First-principles data

At the LAK level, rock salt LaTe (Fm-3m, #225) (remark: without LO-TO splitting) shows a highest optical phonon frequency at Γ of 142 1/cm.
According to PET-OMat-S (machine-learned potential), ordered W0.5Mo0.5N (P3m1, #156) (remark: without LO-TO splitting) has a highest optical phonon frequency at Γ of 621 1/cm.
According to PET-MAD-S 1.6 (machine-learned potential), W5GeSi2 (Ima2, #46) (remark: without LO-TO splitting) has a highest optical phonon frequency at Γ of 462 1/cm.
At the DFT (PBEsol) level, LaGa2 (P6/mmm, #191) (remark: without LO-TO splitting) shows a highest optical phonon frequency at Γ of 247 1/cm.
According to PET-OMat-S (machine-learned potential), Mo3RuPt2Si3 (P3m1) (remark: without LO-TO splitting) has a highest optical phonon frequency at Γ of 330 1/cm.
At the DFT (PBEsol) level, Cs2LiGaH4F2 (C2/m, #12) (uniaxial strain ∥ [001]: +2%, transverse dimensions constant) (remark: without LO-TO splitting) shows a highest optical phonon frequency at Γ of 1485 1/cm.
At the PBE+D3(BJ) level, KAgBr2 (P-3m1) (remark: without LO-TO splitting) shows a highest optical phonon frequency at Γ of 155 1/cm.
According to GFN1-xTB (tight binding), InGa3Al2P6 (P3m1, #156) (remark: without LO-TO splitting) has a highest optical phonon frequency at Γ of 400 1/cm.
According to DFT (PBE), NbVW2 (P2/m, #10) (remark: without LO-TO splitting) has a highest optical phonon frequency at Γ of 275 1/cm.
At the DFT (PBE) level, rutile TiO2 (P42/mnm, #136) ((001) plane strained biaxially by +1.5%) (remark: without LO-TO splitting) shows a highest optical phonon frequency at Γ of 744 1/cm. When unstrained TiO2 (rutile, P42/mnm) is measured, the highest zone-centre phonon is 826 cm⁻¹ (single crystal, B2g mode).
At the PET-OMat-S (machine-learned potential) level, Pt4Co2Ge3 (Amm2) (remark: without LO-TO splitting) shows a highest optical phonon frequency at Γ of 259 1/cm.
At the MACE-MPA-0 (machine-learned potential) level, rock-salt NaF (Fm-3m) (-2% uniaxial strain along [110]) (remark: without LO-TO splitting) shows a highest optical phonon frequency at Γ of 219 1/cm. In the lab, unstrained NaF (Fm-3m) shows a highest zone-centre phonon of 250.5 cm⁻¹.
According to DFT (PBE), a sheet of ZrSSe (+2% biaxial strain in its plane) (remark: without LO-TO splitting) has a highest optical phonon frequency at Γ of 299 1/cm.
At the PET-OMat-S (machine-learned potential) level, TiTa3Nb2C3 (Cm) (remark: without LO-TO splitting) shows a highest optical phonon frequency at Γ of 656 1/cm.
According to DFT (r2SCAN), hcp La ((0001) plane strained biaxially by -0.8%) (remark: without LO-TO splitting) has a highest optical phonon frequency at Γ of 60 1/cm.
According to DFT (PBE), AlCu (P4/mmm, #123) ((110) plane strained biaxially by +2%) (remark: without LO-TO splitting) has a highest optical phonon frequency at Γ of 234 1/cm.
At the DFT (PBEsol) level, CaF2-type NiSi2 (-4.5% uniaxial strain parallel to [001]) (remark: without LO-TO splitting) shows a highest optical phonon frequency at Γ of 390 1/cm.
According to PET-OMat-S (machine-learned potential), a nanosheet of TaS2 (both in-plane lattice constants changed by +1%) (remark: without LO-TO splitting) has a highest optical phonon frequency at Γ of 390 1/cm.
According to MACE-MPA-0 (machine-learned potential), YAlO3 (R32, #155) (+2.4% uniaxial strain parallel to [1-100]) (remark: without LO-TO splitting) has a highest optical phonon frequency at Γ of 669 1/cm.
According to DFT (LDA), spinel ZnIn2O4 (Fd-3m) (remark: without LO-TO splitting) has a highest optical phonon frequency at Γ of 600 1/cm.
According to PET-OMAD-S+D3(BJ) (machine-learned potential), ZnSiN2 (R3m) (remark: without LO-TO splitting) has a highest optical phonon frequency at Γ of 1026 1/cm.
At the MACE-MPA-0 (machine-learned potential) level, CrMoC2 (P4/mmm, #123) (remark: without LO-TO splitting) shows a highest optical phonon frequency at Γ of 391 1/cm.
At the MACE-MPA-0 (machine-learned potential) level, AuAgMg2 (Fm-3m, #225) (remark: without LO-TO splitting) shows a highest optical phonon frequency at Γ of 227 1/cm.
At the PET-OMat-S (machine-learned potential) level, La2ScAlO6 (P4/mmm, #123) (remark: without LO-TO splitting) shows a highest optical phonon frequency at Γ of 725 1/cm.
At the DFT (PBEsol) level, ScAl2N3 (P3m1, #156) ((0001) plane strained biaxially by -1%) (remark: without LO-TO splitting) shows a highest optical phonon frequency at Γ of 775 1/cm.
According to DFT (LDA), Ge2SbAlTe5 (P3m1, #156) (remark: without LO-TO splitting) has a highest optical phonon frequency at Γ of 274 1/cm.
According to DFT (PBEsol), ordered Sc0.5In0.5N (P3m1, #156) (remark: without LO-TO splitting) has a highest optical phonon frequency at Γ of 560 1/cm.
At the PET-OMat-S+D3(BJ) (machine-learned potential) level, Cd4SnS6 (Cc, #9) (remark: without LO-TO splitting) shows a highest optical phonon frequency at Γ of 395 1/cm.
At the PET-OMAD-S+D3(BJ) (machine-learned potential) level, SrHgPBr (Pmm2, #25) (uniaxial strain ∥ [001]: +2%, transverse dimensions constant) (remark: without LO-TO splitting) shows a highest optical phonon frequency at Γ of 345 1/cm.
At the DFT (PBEsol) level, Cu4ICl3 (P-43m) (-1% biaxial strain in the (111) plane) (remark: without LO-TO splitting) shows a highest optical phonon frequency at Γ of 243 1/cm.
According to DFT (PBEsol), TiNb2TaC4 (P2/m, #10) (uniaxial strain ∥ [010]: +3.6%, transverse dimensions constant) (remark: without LO-TO splitting) has a highest optical phonon frequency at Γ of 702 1/cm.
According to PBE+D3, GaAl2Sb3 (P3m1, #156) (remark: without LO-TO splitting) has a highest optical phonon frequency at Γ of 323 1/cm.